* YC2O4Br3 (space group C2/m, monoclinic): r2SCAN+rVV10 density ρ 3.04 g/cm³, E_coh per atom 5.17 eV per atom
* YbP2O4Cl (space group Pmmm, orthorhombic): the Hubbard-I limit (on PBEsol, with multiplets scaled to measurement) E_CT (VB → 4f) 2.3 eV, lanthanide valence in the Hubbard-I approximation 3
* NiMnS2 (space group Pmc21): r2SCAN+rVV10 magnetic moment per atom 0.75 μB per atom
* Pr2Co13B4 (space group P-6m2, hexagonal): GGA-PBE ΔH_f -0.20 eV per atom
* ScMn6Ga2Sn4 (space group P6/mmm, hexagonal): r²SCAN average volume per atom 18.1 Å³/atom
* Ga3Al2As3Te3 (space group P31m): HSE theoretical energy gap 1.22 eV
* RbBiHf2O6 (space group Amm2, orthorhombic): HSEsol ΔH_f -2.76 eV per atom
* BaSi3 (space group I4/mmm, tetragonal): r²SCAN average volume per atom 22.3 Å³/atom
* Ba3NiPuO6 (space group R-3c, rhombohedral): r²SCAN ΔH_f -2.74 eV per atom
* RbInTe2 (space group I4/mcm, tetragonal): r2SCAN+rVV10 ΔH_f -0.90 eV per atom
* MnCrS2 (space group P-4m2, tetragonal): r²SCAN density ρ 3.45 g/cm³, ΔE vs. competing phases 131 meV atom⁻¹, E_coh per atom 4.04 eV per atom, Fermi-level density of states 0.45 per eV per atom
* CsBaInThTe5 (space group Cmc21, orthorhombic): HSE theoretical smallest valence-to-conduction band separation at the same k-point 1.55 eV
* NiAs-type barium oxide: HSE ΔH_f -2.53 eV per atom [observed: BaO (cubic, Fm-3m): formation enthalpy -2.84 eV/atom (298 K)]
* TlAgPbTe2 (space group R-3m, rhombohedral): r2SCAN+rVV10 density ρ 8.23 g/cm³, ΔE vs. competing phases 38 meV atom⁻¹, E_coh per atom 3.03 eV per atom
* LaLuO3 (lanthanum lutetium oxide) (space group R3c, rhombohedral): PBEsol, at the ground state's structure estimated depth of the Ce³⁺ 5d level below the conduction band edge 0.32 eV
* RbAu(IO3)4 (space group C2, monoclinic): GGA-PBE theoretical energy gap 2.22 eV [observed: band gap 2.5 eV]